Computed values

We ran vdW-DF3-opt2 on GaNaS2 in I-42d, no. 122 and found that its formation energy is -0.99 eV/atom.

When AlInF4 in P4/mbm, no. 127 is calculated with r²SCAN with spin-orbit coupling, the spin splitting at the valence edge in r2SCAN is 0.000 meV, the Rashba coefficient of the valence edge in r2SCAN is 0.00 eV Å, the spin splitting at the conduction edge in r2SCAN is 0.000 meV, the Rashba coefficient of the conduction edge in r2SCAN is 0.00 eV Å and the valley splitting of the valence edge in r2SCAN is 0.000 meV.

We ran PBE on rubidium hexafluorobismuthate in R-3, no. 148 and found that its density is 4.42 g/cm³, its energy above competing phases is -203 meV/atom and its cohesive energy is 3.50 eV/atom.

When Si5As2P2H8 in C2, no. 5 is calculated with HSE06, the computed least direct gap is 1.94 eV.

When Ca2P2Se6 in P21/c, no. 14 is calculated with r²SCAN+rVV10, the volume is 24.7 Å³/atom. In the lab, Ca2P2Se6 (P21/c) shows a volume of 24.90 Å³/atom (diffraction).

We ran PBE on TlAg3Te2 in C2/m and found that its volume is 28.4 Å³/atom.

When V2Ti2LiO6 in C2, no. 5 is calculated with r2SCAN, the largest atomic moment is 1.76 μB, the magnetisation is 0.11 T, the size of the spin polarisation at Fermi level is 46 % and the lead of parallel spins over the best other order is -238 meV per magnetic atom.

When FeNa4O2F3 in P-3m1, no. 164 is calculated with r²SCAN+U, the density is 3.48 g/cm³ and the energy above competing phases is 22 meV/atom.

When Sn2GaBa in P4/nmm, no. 129 is calculated with r2SCAN, the density is 5.86 g/cm³, the cohesive energy is 3.26 eV/atom and the states at Fermi level is 0.39 per eV per atom.

When Gd2NF2 in P-3m1, no. 164 is calculated with r2SCAN, the formation energy is -2.99 eV/atom.

When La6MgInC2 in Fm-3m is calculated with r²SCAN+rVV10, the density is 5.70 g/cm³, the cohesive energy is 4.81 eV/atom and the states at Fermi level is 1.12 per eV per atom.

We ran HSE06 on K3SbS3 in R3c and found that its computed least direct gap is 3.52 eV.

We ran PET-OMat, harmonic (on a structure that the potential relaxed and DFT didn't) on MnPb2F6 in I4/mmm, no. 139 and found that its lowest optical phonon at Γ (negative if imaginary) by a learned potential is -88 cm⁻¹, its highest phonon at Γ without the LO shift by a learned potential is 514 cm⁻¹, its lowest phonon among the waves that double the cell (negative if imaginary) by a learned potential is -127 cm⁻¹, its most imaginary phonon (negative, or 0 if there is none) by a learned potential is -127 cm⁻¹ and its top of the phonon spectrum by a learned potential is 533 cm⁻¹.

When nickel orthotellurate in R3, no. 146 is calculated with r²SCANh, the computed least direct gap is 3.15 eV and the density is 6.46 g/cm³. In the lab, Ni3TeO6 (R3) shows a band gap of 2.6 eV (single crystal, optical transmittance).

We ran r²SCAN+rVV10 on AlBi2Se2BrCl4 in P-1, no. 2 and found that its density is 4.94 g/cm³, its energy above competing phases is -3 meV/atom and its cohesive energy is 3.28 eV/atom.

We ran HSE06 on Ho2B3F15 in R3c, no. 161 and found that its formation energy is -3.49 eV/atom.

When Cu4Ag4O7 in I-4m2, no. 119 is calculated with r2SCAN, the volume is 12.6 Å³/atom.

When lithium metaborate in I-42d, no. 122 is calculated with r²SCAN+rVV10, the computed band gap is 8.08 eV. Measurements on LiBO2 (P21/c) find an optical gap of 7.56 eV (vacuum-UV transmission cutoff).

When In5Ni8Ti3 in Pm-3m, no. 221 is calculated with r2SCAN, the net magnetic moment is 0.00 μB/atom.

We ran r²SCAN+rVV10 on VCs2As2 in Ibam, no. 72 and found that its density is 4.40 g/cm³ and its cohesive energy is 3.20 eV/atom.

We ran linear response in PBEsol on PaAl3 in Pm-3m and found that its electron-phonon coupling λ is 0.24.

We ran r2SCAN on LaIrGe2Si in Imm2 and found that its net magnetic moment is 0.00 μB/atom.

When Zn6Na2O7 in C2/m, no. 12 is calculated with r2SCAN, the shear modulus is 35.1 GPa and the Young's modulus is 93 GPa.

When PtNiNa4P4 in C2/m, no. 12 is calculated with r2SCAN, the density is 3.87 g/cm³ and the cohesive energy is 3.37 eV/atom.